When NaLiSnF6 (P312) is calculated with LDA, the volume is 11.4 Å³/atom.
When Fe3Co2Al3 (R3m) is calculated with EAM (force field), the volume is 12.7 Å³/atom.
We ran HSE06 on Pb3Zn5S6Te2 (P3m1) and found that its volume is 27.3 Å³/atom.
When Ag2AsOF5 (Imm2) (ε_biax = +2% in the (001) plane) is calculated with PBEsol, the volume is 17.5 Å³/atom.
When NaBaSnNbO6 (F-43m) is calculated with PBEsol, the volume is 13.2 Å³/atom.
When NbMoS4 (P2/m) is calculated with LDA, the volume is 17.4 Å³/atom.
When Sr2RhCdN (P4/mmm) (-2% uniaxial strain along [001]) is calculated with SevenNet-l3i5 (machine-learned potential), the volume is 23.5 Å³/atom.
We ran PET-OMAD-S (machine-learned potential) on ordered ScAs0.5Sb0.5 (R-3m) (ε_biax = +1.5% in the (10-10) plane) and found that its volume is 22.3 Å³/atom.
When V4AgAuS8 (Cm) (under 1.5 GPa pressure) is calculated with SevenNet-0 (machine-learned potential), the volume is 18.9 Å³/atom.
Experiment gives KNbS2 (P63/mmc) a volume of 19.65 Å³/atom (diffraction). We ran WC on KNbS2 (P-6m2) and found that its volume is 19.6 Å³/atom.
We ran HSE06 on Al3BAs3Sb (Amm2) (-2% uniaxial strain along [001]) and found that its volume is 21.6 Å³/atom.
We ran r2SCAN on lanthanum yttrium oxide (R-3) (under 6 GPa pressure) and found that its volume is 15.3 Å³/atom.
When TaRuP (Pnma) is calculated with r2SCAN, the volume is 14.0 Å³/atom.
We ran rSCAN on Au2AgIn (I4/mmm) and found that its volume is 18.5 Å³/atom.
Experimentally, unstrained Sr2Zn2As3 (C2/m) has a volume of 23.86 Å³/atom (173 K, diffraction). When Sr2Zn2As3 (C2/m) (ε_biax = -1.2% in the (001) plane) is calculated with r2SCAN, the volume is 23.6 Å³/atom.
Measurements on CaAl2O4 (P21/c) at ambient pressure find a volume of 12.73 Å³/atom (diffraction). When calcium ferrite-type CaAl2O4 (Pnma) (under 8 GPa pressure) is calculated with rigid-ion Morse (force field), the volume is 9.1 Å³/atom.
In the lab, CaH2 (Pnma) shows a volume of 12.23 Å³/atom (293 K, diffraction). We ran OFR2 on calcium hydride (P4_2/mnm) and found that its volume is 15.2 Å³/atom.
When TiAu4 (I4/m) (-1.5% uniaxial strain along [110]) is calculated with r2SCAN, the volume is 16.9 Å³/atom.
We ran r2SCAN on Sr2Pd4ZnSi3 (P-4m2) and found that its volume is 18.7 Å³/atom.
When Nb2BiO6 (C2/m) is calculated with PBEsol, the volume is 14.1 Å³/atom.
When PdSBr (C2/m) is calculated with rev-vdW-DF2, the volume is 22.9 Å³/atom.
Measurements on Ba2CoWO6 (Fm-3m) find a volume of 13.30 Å³/atom (diffraction). When Ba2CoWO6 (Fm-3m) is calculated with PBEsol, the volume is 12.9 Å³/atom.
When YFeIrSi2 (I-4m2) (ε_biax = +2% in the (001) plane) is calculated with r2SCAN+rVV10, the volume is 15.9 Å³/atom.
When Mn2Ru5Co (P3m1) is calculated with r2SCAN, the volume is 13.5 Å³/atom.